Computed values

Calculations on CdAgPS<sub>4</sub> (#82) with r²SCAN yield a lattice parameter a of 5.994 Å, a cell parameter along the c axis of 9.520 Å, a crystal density of 3.685 g/cm3 and an average nearest-neighbor distance ⟨d<sub>NN</sub>⟩ of 2.190 Å.
Calculations on B2S2O9 (C2) (at 6 GPa) with HSE06+D3 yield a lattice parameter a of 7.698 Å, a b-axis length of 4.053 Å, a cell parameter along the c axis of 7.975 Å, a crystal density of 3.086 g/cm3, an average nearest-neighbor distance ⟨d<sub>NN</sub>⟩ of 1.428 Å and a shortest center-to-vertex distance in the S coordination polyhedron of 1.386 Å. When B2S2O9 (C2) is measured, a = 7.76, b = 4.166, c = 8.613 Å (quoted from Logemann and Wickleder, on the paper's own axes).
With HSE06+D3, we obtain for Ga<sub>2</sub>TeSe (#186) a lattice parameter a of 3.923 Å, a cell parameter along the c axis of 16.82 Å, a crystal density of 5.128 g/cm3 and an average nearest-neighbor distance ⟨d<sub>NN</sub>⟩ of 2.506 Å.
Calculations on vacancy-ordered double perovskite cesium hexaiodoplatinate with r²SCAN yield a lattice parameter a of 11.57 Å, a crystal density of 5.245 g/cm3, an average nearest-neighbor distance ⟨d<sub>NN</sub>⟩ of 3.010 Å, a shortest center-to-vertex distance in the Pt coordination polyhedron of 2.701 Å and a maximum distance from Pt to its first-shell neighbors of 2.701 Å. Experiment gives Cs2PtI6 (Fm-3m) a = 11.361 Å (diffraction).
Calculations on SO3 (P21/c) (+1% biaxial strain in the (001) plane) with r2SCAN+D3(BJ) yield a lattice parameter a of 6.093 Å, a b-axis length of 4.077 Å, a cell parameter along the c axis of 8.806 Å, a crystal density of 2.593 g/cm3, an average nearest-neighbor distance ⟨d<sub>NN</sub>⟩ of 1.458 Å and a shortest center-to-vertex distance in the O coordination polyhedron of 1.401 Å. Measurements on SO3 (P21/c) find a = 6.2, b = 4.06, c = 9.31 Å (X-ray diffraction, on the paper's own axes). Measurements on unstrained SO3 (asbestos-like form, P21/c) find a density of 2.42 g/cm³.
With HSE06, we obtain for CsGeBiI<sub>6</sub> (#149) a lattice parameter a of 7.843 Å, a cell parameter along the c axis of 8.773 Å, a crystal density of 4.179 g/cm3 and an average nearest-neighbor distance ⟨d<sub>NN</sub>⟩ of 3.124 Å.
Calculations on AlCr<sub>2</sub>VB<sub>4</sub> (#47) with r²SCAN yield a lattice parameter a of 2.935 Å, a b-axis length of 2.943 Å, a cell parameter along the c axis of 8.064 Å, a crystal density of 5.367 g/cm3 and an average nearest-neighbor distance ⟨d<sub>NN</sub>⟩ of 1.961 Å.
With r2SCAN+D3(BJ), we obtain for V<sub>2</sub>Se<sub>3</sub> (#12) (+0.8% uniaxial deformation along [010]) a lattice parameter a of 12.97 Å, a b-axis length of 3.222 Å, a cell parameter along the c axis of 11.33 Å, a crystal density of 5.780 g/cm3, an average nearest-neighbor distance ⟨d<sub>NN</sub>⟩ of 2.457 Å and a shortest center-to-vertex distance in the Se coordination polyhedron of 2.427 Å.
With HSE06+D3, we obtain for Ga<sub>2</sub>In<sub>4</sub>Se<sub>5</sub>S (#156) (under 2 GPa) a lattice parameter a of 3.854 Å, a cell parameter along the c axis of 24.05 Å, a crystal density of 5.506 g/cm3, an average nearest-neighbor distance ⟨d<sub>NN</sub>⟩ of 2.540 Å, a shortest center-to-vertex distance in the In coordination polyhedron of 2.501 Å and a maximum distance from In to its first-shell neighbors of 2.751 Å.
With r²SCAN, we obtain for Ta5Mn4Ni (P4/mmm) (+1% biaxial strain in the (001) plane) a lattice parameter a of 3.082 Å, a cell parameter along the c axis of 15.06 Å, a crystal density of 13.73 g/cm3, an average nearest-neighbor distance ⟨d<sub>NN</sub>⟩ of 2.642 Å, a shortest center-to-vertex distance in the Ta coordination polyhedron of 2.628 Å and a maximum distance from Ta to its first-shell neighbors of 2.662 Å.
With r2SCAN+D3(BJ), we obtain for Sn<sub>3</sub>Hf<sub>2</sub>Se<sub>10</sub> (#12) ((001) biaxial strain, ε = +1.5%) a lattice parameter a of 14.24 Å, a b-axis length of 3.843 Å, a cell parameter along the c axis of 14.62 Å, a crystal density of 6.242 g/cm3, an average nearest-neighbor distance ⟨d<sub>NN</sub>⟩ of 2.694 Å and a shortest center-to-vertex distance in the Se coordination polyhedron of 2.677 Å.
Calculations on RhRuMnGe (#216) with PBEsol yield a lattice parameter a of 5.962 Å, a crystal density of 10.39 g/cm3, an average nearest-neighbor distance ⟨d<sub>NN</sub>⟩ of 2.581 Å, a shortest center-to-vertex distance in the Ru coordination polyhedron of 2.581 Å and a maximum distance from Ru to its first-shell neighbors of 2.581 Å.
Calculations on InPt<sub>2</sub>U (#139) ((001) biaxial strain, ε = +3%) with PBEsol yield a lattice parameter a of 4.903 Å, a cell parameter along the c axis of 6.519 Å, a crystal density of 15.75 g/cm3, an average nearest-neighbor distance ⟨d<sub>NN</sub>⟩ of 2.944 Å, a shortest center-to-vertex distance in the U coordination polyhedron of 2.944 Å and a maximum distance from U to its first-shell neighbors of 2.944 Å.
Calculations on W5Al2C3 (R-3m) with r²SCAN yield a lattice parameter a of 3.023 Å, a cell parameter along the c axis of 48.42 Å, a crystal density of 13.12 g/cm3, an average nearest-neighbor distance ⟨d<sub>NN</sub>⟩ of 2.252 Å, a shortest center-to-vertex distance in the W coordination polyhedron of 2.103 Å and a maximum distance from W to its first-shell neighbors of 2.181 Å.
With HSE06, we obtain for Al<sub>4</sub>Ga<sub>2</sub>N<sub>3</sub>P<sub>3</sub> (#8) ((100) biaxial strain, ε = -2%) a lattice parameter a of 18.39 Å, a b-axis length of 3.417 Å, a cell parameter along the c axis of 5.581 Å, a crystal density of 3.621 g/cm3, an average nearest-neighbor distance ⟨d<sub>NN</sub>⟩ of 2.008 Å and a shortest center-to-vertex distance in the Al coordination polyhedron of 1.866 Å.
Calculations on Al<sub>2</sub>W<sub>3</sub>Mo<sub>2</sub>Ta (#5) ((001) biaxial strain, ε = -0.5%) with r²SCAN yield a lattice parameter a of 7.021 Å, a b-axis length of 7.023 Å, a cell parameter along the c axis of 5.029 Å, a crystal density of 13.10 g/cm3, an average nearest-neighbor distance ⟨d<sub>NN</sub>⟩ of 2.563 Å and a shortest center-to-vertex distance in the Mo coordination polyhedron of 2.482 Å.